Q: What does DFT (r2SCAN) give for PtGeTe [P213]?
A: The magnetic moment is 0.00 μB per atom.

Q: What does r2SCAN+rVV10 give for SnGeTe2 [Pm]?
A: The magnetic moment is 0.00 μB per atom.

Task: estimate the r2SCAN+rVV10 result for tetragonal TlInTe2.
Answer: magnetic moment 0.00 μB per atom

Q: What does DFT (r2SCAN) give for Fe5Pt3 [Cmmm]?
A: The magnetic moment is 2.06 μB per atom.

Q: What does DFT (r2SCAN) give for LaZrPd6 [P4/mmm]?
A: The magnetic moment is 0.00 μB per atom.

Task: estimate the DFT (r2SCAN) result for V5Cr [Cmmm].
Answer: magnetic moment 0.20 μB per atom

Q: What does hybrid DFT (HSE06) give for Lu2O2(CN2) [P-3m1]?
A: The magnetic moment is 0.00 μB per atom.

Task: estimate the DFT (r2SCAN) result for Li2CdSiTe4 [I-42m].
Answer: magnetic moment 0.00 μB per atom

Task: estimate the r2SCAN+U+rVV10 result for scheelite-type EuMoO4.
Answer: magnetic moment 1.17 μB per atom

Task: estimate the DFT (r2SCAN) result for AuSb [P63/mmc].
Answer: magnetic moment 0.00 μB per atom

Task: estimate the r2SCAN+D4 result for Bi10Se3 [R-3m].
Answer: magnetic moment 0.00 μB per atom

Task: estimate the DFT (r2SCAN) result for Ba6RhPt2 [Pnnm].
Answer: magnetic moment 0.00 μB per atom

Task: estimate the DFT (r2SCAN) result for wolframite-type MgWO4 [P2/c].
Answer: magnetic moment 0.00 μB per atom

Task: estimate the hybrid DFT (HSE06) result for La2SnSe [I41/amd].
Answer: magnetic moment 0.00 μB per atom

Q: What does r2SCAN+rVV10 give for K2SrAu4 [R-3m]?
A: The magnetic moment is 0.00 μB per atom.

Task: estimate the DFT (r2SCAN) result for HfZr5N3 [Cmmm].
Answer: magnetic moment 0.00 μB per atom

Q: What does DFT (r2SCAN) give for Y3NiAl3Ge2 [P-62m]?
A: The magnetic moment is 0.00 μB per atom.

Task: estimate the r2SCAN+rVV10 result for Tl2ThTe3 [C2/m].
Answer: magnetic moment 0.00 μB per atom

Task: estimate the r2SCAN+rVV10 result for chalcopyrite MgGeSb2.
Answer: magnetic moment 0.00 μB per atom

Q: What does DFT (r2SCAN) give for NbCrSi [P-62m]?
A: The magnetic moment is 0.73 μB per atom.

Q: What does DFT (r2SCAN) give for matlockite-type BaBrF?
A: The magnetic moment is 0.00 μB per atom.

Q: What does hybrid DFT (HSE06) give for Cu2CdGeTe2S2 [C2]?
A: The magnetic moment is 0.00 μB per atom.

Task: estimate the DFT (r2SCAN) result for SrAg2SiTe4 [I222].
Answer: magnetic moment 0.00 μB per atom

Q: What does DFT (r2SCAN) give for Ag2HgGeTe2S2 [C2]?
A: The magnetic moment is 0.00 μB per atom.

Q: What does DFT (r2SCAN) give for Hf6N5 [C2/m]?
A: The magnetic moment is 0.00 μB per atom.

Q: What does r2SCAN+U give for BaMo4(PO4)6 [P1]?
A: The magnetic moment is 0.23 μB per atom.

Q: What does r2SCAN+rVV10 give for Zn2TiO4 [P4322]?
A: The magnetic moment is 0.00 μB per atom.

Q: What does DFT (r2SCAN) give for SrMg2F6 [P-31m]?
A: The magnetic moment is 0.00 μB per atom.

Task: estimate the DFT (r2SCAN) result for Zr2Zn3Al [R-3m].
Answer: magnetic moment 0.00 μB per atom

Q: What does hybrid DFT (HSE06) give for MgBeTe2 [I-42d]?
A: The magnetic moment is 0.00 μB per atom.

In experiments on LiFePO4 (Pnma), the saturation moment per atom is 0.6286 μB (orthorhombic olivine, single crystal, in a saturating field, 5 K, pulsed-field magnetization).
Q: What does r2SCAN+U give for LiFePO4 [Pnma]?
A: The magnetic moment is 0.00 μB per atom.

Task: estimate the r2SCAN+rVV10 result for NaTeF5 [Pnma].
Answer: magnetic moment 0.00 μB per atom